Computed values

At the PBEsol level, TaNi5 (100) (Cmmm, orthorhombic) (3.6 Å film) shows a density of states within about 0.2 eV of the Fermi level of 1.098 states/eV per atom. At the PBEsol+DMFT level, V (Im-3m, cubic) shows a largest lasting moment of a d shell in the paramagnet of 0.347 μB and a largest instantaneous moment of a d shell of 1.931 μB. According to HISS, a sheet of W3MoS4Te4 (Cm) (1 layer) has an electron affinity of 3.7 eV. At the HSE06+D3(BJ) level, a sheet of WMoS3Se (Cm) (3 layers) shows a calculated band gap of 1.0 eV. According to HSE12s, Ir2ZnGa (Fm-3m, cubic) (remark: doubtful) has a density of states within about 0.4 eV of the Fermi level of 0.215 states/eV per atom. At the mBEEF level, Sr(Na) in Cs2NaLi3As2 (Pm, monoclinic) (1 in 4) (remark: doubtful: it includes the strain energy of another functional's geometry) shows a substitution energy of 0.2 eV. At the r²SCAN level, neutral Pt(Pd) in Ti2MnPt2PdAl2 (P-4m2, tetragonal) (32-atom cell) shows a density of states within about 0.4 eV of the Fermi level of 0.482 states/eV per atom. At the r²SCAN level, a free-standing 2D crystal of Hf3TiS2Se6 (C2/m, monoclinic) (1 layer) (remark: doubtful: it includes the strain energy of another functional's geometry) shows a formation energy of -1.5 eV per atom. At the PBEsol level, Ca2Pd6As3 (P-62m, hexagonal) shows a lowest optical phonon at the zone centre (negative if imaginary) of 77.50 cm⁻¹. At the r²SCAN level, Sr(Ti) in TiS2 (I41/amd, tetragonal) (1 in 8) shows a lattice constant c of 10.38 Å, a mean distance from the doped site to its 6 nearest neighbours of 2.902 Å and a change in volume per atom of 10.12 %. At the PET-OMat-S (machine-learned potential) level, TaSi2 (I4/mmm, tetragonal) shows a volume of 15 Å³ per atom. As measured, TaSi2 (P6422) has a volume of 14.47 Å³/atom (diffraction). At the HSE06 level, the (001) surface of CaIrIn4 (Pmma) (14.9 Å film) shows a work function of 3.5 eV. At the HSE06 level, Au6Sn2Bi (001) (C2/c, monoclinic) (7.0 Å film) shows a calculated band gap of 0.0 eV. At the TASK level, Y(Bi) in Bi2O2Se (I4/mmm, tetragonal) (1 in 10) shows a calculated widest gap near the Fermi level of 1.776 eV and a calculated gap between filled and empty levels of 1.776 eV. According to MEAM (force field), the (010) surface of Pt3Cu7 (C2/m) (3.7 Å film) has a surface energy of 1.5 J/m². According to PBE0, neutral H(i) in RbKAuSb (Ama2, orthorhombic) (32-atom cell) has a calculated gap between filled and empty levels of 1.179 eV, a net spin moment of the cell of 1 μB and a largest spin moment on one atom of 0.150 μB.